Calculated properties

Task: estimate the DFT-PBEsol result for tetragonal BaMgMoWO8 (I-4, no. 82).
Answer: volume per atom 14 Å³/atom

Q: What does DFT-r2SCAN give for orthorhombic SiO2 (C222_1, no. 20)?
A: The formation energy is -3.0 eV/atom.
As measured, SiO2 (cristobalite) has a formation enthalpy of -909.5 kJ/mol (298 K).

Task: estimate the MACE-MPA-0 (machine-learned potential) result for cubic Co3S4 (Fd-3m, no. 227) (+1.5% biaxial strain in the (001) plane).
Answer: volume per atom 15 Å³/atom
Experiment gives unstrained Co3S4 (Fd-3m) a volume of 14.91 Å³/atom (diffraction).

Task: estimate the DFT-PBE result for orthorhombic LaScO3 (Pnma, no. 62).
Answer: ρ 5.672 g/cm3, mean nearest-neighbour distance 2.171 Å, unit-cell parameter a 5.843 Å, length of lattice vector b 8.151 Å, c-axis lattice parameter 5.700 Å and shortest Sc nearest-neighbor distance 2.114 Å
As measured, LaScO3 (Pnma) has a density of 5.786 g/cm³ (perovskite, from unit-cell volume) and a = 5.791, b = 8.095, c = 5.68 Å (diffraction, on the paper's own axes).

Q: What does PET-MAD-S 1.6 (machine-learned potential) give for trigonal Ga2PSb (P3m1, no. 156) (on the lattice of Al2PSb) (remark: without LO-TO splitting)?
A: The top zone-centre optical mode is 336 cm⁻¹.

Q: What does DFT-PBEsol give for monoclinic EuScMn4P4 (P2/m, no. 10)?
A: The DOS within ~0.2 eV of E_F is 0.784 states/eV per atom, the near-E_F spin polarization is 19.51 % and the largest atomic spin magnetic moment is 6.353 μ_B.

Q: What does DFT-PBE give for orthorhombic InI (Cmcm, no. 63)?
A: The modulus of rigidity (Hill average) is 6.79 GPa and the Young's modulus (Voigt–Reuss–Hill average) is 16.87 GPa.

Task: estimate the DFT-HSE06 result for γ-CuI (F-43m).
Answer: computed band gap 2.3 eV
Measurements on CuI (F-43m) find a band gap of 2.95 eV.

Q: What does DFT-PBEsol give for trigonal GaAlN2 (P3m1, no. 156) (remark: doubtful: it includes the strain energy of another functional's geometry)?
A: The formation energy is -1.0 eV/atom.

Q: What does DFT-PBEsol give for HfSiO4 (C2) (remark: doubtful)?
A: The length of lattice vector b is 5.338 Å, the c-axis lattice parameter is 9.792 Å and the angle between the a and c axes of the conventional cell is 91.81 °.

Task: estimate the DFT-HSE06 result for rhombohedral Si2GeSn (R3m, no. 160) (+0.8% uniaxial strain along [1-100]).
Answer: computed direct band gap 0.415 eV

Q: What does DFT-PBEsol give for trigonal Zn2SSe (P3m1, no. 156) (-1.6% biaxial strain in the (0001) plane)?
A: The direction-averaged hole mass m_h (harmonic mean) is 0.333 m_0, the E_strain is 5.179 meV/atom and the mean in-plane normal stress in the tension-positive convention is -2.379 GPa.

Task: estimate the DFT (LDA) result for trigonal SrCd2Sb2 (P-3m1, no. 164) (on the lattice of SrZn2Sb2).
Answer: computed direct band gap 0.528 eV

Task: estimate the DFT-PBEsol result for Sn2BiTaO6 (Amm2).
Answer: volume per atom 16 Å³/atom

Q: What does DFT-PBEsol give for rhombohedral WNb3 (R-3m, no. 166)?
A: The DOS within ~0.2 eV of E_F is 1.088 states/eV per atom and the avg. Fermi velocity v_F is 5.714 10⁵ m/s.

Q: What does optB88-vdW give for tetragonal CoCu (P4/nmm, no. 129)?
A: The net magnetic moment μ is 0.8 μB/atom.

Task: estimate the DFT-r2SCAN result for KBiHf2O6 (P4/mmm).
Answer: volume per atom 14 Å³/atom

Task: estimate the rSCAN result for zinc-blende AlP.
Answer: direction-averaged hole mass m_h (harmonic mean) 0.362 m_0

Q: What does DFT-PBEsol give for cubic PtAg3 (Pm-3m, no. 221)?
A: The volume per atom is 16 Å³/atom.

Q: What does DFT-HSE06 give for hexagonal B2NP (P-6m2, no. 187)?
A: The computed band gap is 0.7 eV.

Q: What does PET-OMat-S (machine-learned potential) give for rhombohedral CoNiSi4 (R-3m, no. 166)?
A: The volume per atom is 13 Å³/atom.

Task: estimate the DFT-PBEsol result for K2NiF4-type Sr2SnO4 (I4/mmm, no. 139) (+1.6% biaxial strain in the (110) plane).
Answer: m_e* 0.34 m_0

Task: estimate the DFT (LDA) result for monoclinic Ge5STe4 (Cm, no. 8) (-1.2% biaxial strain in the (001) plane).
Answer: computed direct band gap 0.699 eV

Q: What does DFT-r2SCAN give for beta′-MoO3 (P2_1/c, no. 14) (+1% biaxial strain in the (001) plane) (remark: doubtful: the cell may not be fully relaxed)?
A: The volume per atom is 14 Å³/atom.
As measured, unstrained MoO3 (P21/c) has a volume of 13.18 Å³/atom (diffraction).